Computed values

With MACE-MPA-0 (machine-learned potential), we obtain for KAlGeO4 (P31c) (remark: without LO-TO splitting) a top zone-centre optical mode of 966 cm^-1.

Calculations on Sn₂HfRuO₆ (tin hafnium ruthenium oxide) (Fm3̄m, No. 225) with MACE-MPA-0 (machine-learned potential) (remark: without LO-TO splitting) yield a top zone-centre optical mode of 785 cm^-1.

Calculations on 2H-SeZn (+0.5% uniaxial deformation along [0001]) with DFT-PBEsol (remark: without LO-TO splitting) yield a top zone-centre optical mode of 215 cm^-1. As measured, unstrained SeZn (zinc blende, F-43m) has a highest zone-centre phonon of 205 cm⁻¹ (powder, 300 K, Raman scattering).

With DFT-PBEsol, we obtain for Sc₂InGaO₆ (scandium indium gallium oxide) (R3, No. 146) (remark: without LO-TO splitting) a top zone-centre optical mode of 634 cm^-1.

With PET-OMat-S (machine-learned potential), we obtain for GePt₄Si₃ (R3m, No. 160) (remark: without LO-TO splitting) a top zone-centre optical mode of 307 cm^-1.

Calculations on TiTaC2 (P4/mmm) (on the lattice of VTaC2) with DFT-PBEsol (remark: without LO-TO splitting) yield a top zone-centre optical mode of 693 cm^-1.

With DFT-PBE, we obtain for STe₂Zr₃ (R32, No. 155) (+0.8% biaxial strain parallel to (0001)) (remark: without LO-TO splitting) a top zone-centre optical mode of 245 cm^-1.

With GFN1-xTB (tight binding), we obtain for Al₅As₄P (R3m, No. 160) (remark: without LO-TO splitting) a top zone-centre optical mode of 418 cm^-1.

With DFT-PBE, we obtain for the Cu-In compound CuIn₃ (P4/mmm, No. 123) (keeping the AgIn₃ lattice) (remark: without LO-TO splitting) a top zone-centre optical mode of 107 cm^-1.

Calculations on Ba₂ZrSnO₆ (barium zirconium tin oxide) (P4/mmm, No. 123) with DFT-PBEsol (remark: without LO-TO splitting) yield a top zone-centre optical mode of 705 cm^-1.

Calculations on hexagonal La₂O₂S with DFT-PBEsol (remark: without LO-TO splitting) yield a top zone-centre optical mode of 404 cm^-1.

With MACE-MPA-0 (machine-learned potential), we obtain for CuInCr4S8 (F-43m) (remark: without LO-TO splitting) a top zone-centre optical mode of 359 cm^-1.

With EAM (force field), we obtain for the W-Mo-Co compound WMoCo₆ (P6̄m2, No. 187) (remark: without LO-TO splitting) a top zone-centre optical mode of 294 cm^-1.

With Stillinger-Weber (force field), we obtain for a 2D sheet of SeTeW (+1.6% equibiaxial in-plane strain) (remark: without LO-TO splitting) a top zone-centre optical mode of 343 cm^-1.

With PET-MAD-S 1.6 (machine-learned potential), we obtain for zinc blende BeS (remark: without LO-TO splitting) a top zone-centre optical mode of 569 cm^-1.

With MACE-MPA-0 (machine-learned potential), we obtain for C₂N₃Ti₅ (R3̄m, No. 166) (remark: without LO-TO splitting) a top zone-centre optical mode of 690 cm^-1.